First-principles data

Task: estimate the DFT-PBE result for NiCoGe2 (No. 26).
Answer: cell volume per atom 13 Å^3/atom

Task: estimate the DFT-PBE result for the ZnCdSSe (11-20) surface (No. 156) (slab thickness = 4.1 Å).
Answer: EA 3.6 eV

Q: What does PET-MAD-S 1.6 (machine-learned potential) give for a neutral Zr vacancy (site 2 of 2) in HfZr4N5 (C2/m) (30-atom cell, from the pure elements)?
A: The formation energy is 2.4 eV.

Q: What does DFT-PBEsol give for the orthorhombic palladium diselenide (100) surface (slab thickness = 9.5 Å)?
A: The electron work function is 5.0 eV.
Experimentally, PdSe2 (puckered pentagonal layered, Pbca) has a work function of 4.88 eV (film, 20 layers, Kelvin probe force microscopy).

Q: What does PBE+rVV10L give for SnBiSbTe4 (R3m) (remark: doubtful: the gap is so narrow that the bands may be inverted)?
A: The electron band mass is 0.11 m₀.

Q: What does vdW-DF-cx give for the Mo3NaSe3 (0001) surface (No. 176) (slab thickness = 9.0 Å) (remark: doubtful: it includes the strain energy of another functional's geometry)?
A: The E_surf is 1.2 J/m2.

Q: What does DFT (LDA) give for SnGeSeS3 (No. 6)?
A: The E_f is -0.4 eV per atom.

Q: What does PBEsol+D3(BJ) give for the neutral P_Al defect (next to 1 As and 3 P) in AlGa2PAs2 (No. 6) (24-atom cell, chemical potentials of the pure elements) (remark: doubtful: it includes the strain energy of another functional's geometry)?
A: The formation energy is 2.6 eV.

Task: estimate the PET-OMat-S (machine-learned potential) result for the Si_Ge defect in phenacite-type germanium nitride (sublattice concentration 1/12).
Answer: substitution energy -2.4 eV

Task: estimate the DFT-PBEsol result for the (11-20) surface of Ga3Al2As5 (R3m) (4.0 Å film).
Answer: calculated direct band gap 1.810 eV
Experiment gives Al0.40Ga0.60As (alloy, F-43m) a band gap of 1.92 eV (film, 296 K, band-edge photoluminescence peak energy, composition by AES).

Task: estimate the rev-vdW-DF2 result for a two-dimensional structure of NbSSe (No. 186) (4-layer-thick film).
Answer: cleavage energy E_cl 0.5 J/m2

Task: estimate the r2SCAN+rVV10 result for the (100) surface of IrPdSi2 (Pmn21) (8.7 Å film).
Answer: electron work function 4.9 eV

Task: estimate the rev-vdW-DF2 result for a neutral B vacancy in AlBAs2 (P-4m2) (32-atom cell) (remark: doubtful: the moment doesn't fit the electron count, so bands are partly filled on this k-mesh).
Answer: net spin magnetization integrated over the cell 0.777 Bohr magnetons and highest spin magnetic moment among all atomic sites 0.050 Bohr magnetons

Task: estimate the DFT-PBEsol result for zinc-blende cadmium selenide.
Answer: calculated largest energy gap near the Fermi level 0.484 eV and calculated electronic gap between occupied and empty levels 0.484 eV
Measurements on it find a band gap of 1.71 eV (zinc blende).

Task: estimate the DFT-PBE result for a neutral Bi-on-Nb antisite in Nb6BiSb (Pm-3) (32-atom cell, from the pure elements) (remark: doubtful: it includes the strain energy of another functional's geometry).
Answer: formation energy 3.5 eV

Task: estimate the DFT-PBEsol result for CoRuSi2 (No. 4).
Answer: minimum distance between any two atoms 2.303 angstrom